* In2Ga5P6Sb in R3m, no. 160, biaxial ε_∥ = +2.25%, (0001) plane: r2SCAN strain-induced change in total energy 11.05 meV/atom, avg. in-plane stress (+ = tension) 3.406 GPa
* C2H6O2S in Cmcm, no. 63: SevenNet-0+D3(BJ) (machine-learned potential) heat of formation -0.56 eV per atom [measured: formation enthalpy = -449.8 kJ/mol (quoted from NIST WebBook)]
* TaRh2 in Cmmm, no. 65: r2SCAN longest Rh bond length in the first coordination shell 2.871 angstrom
* δ-Gd6UO12: r2SCAN (remark: doubtful: it includes the strain energy of another functional's geometry) heat of formation -3.79 eV per atom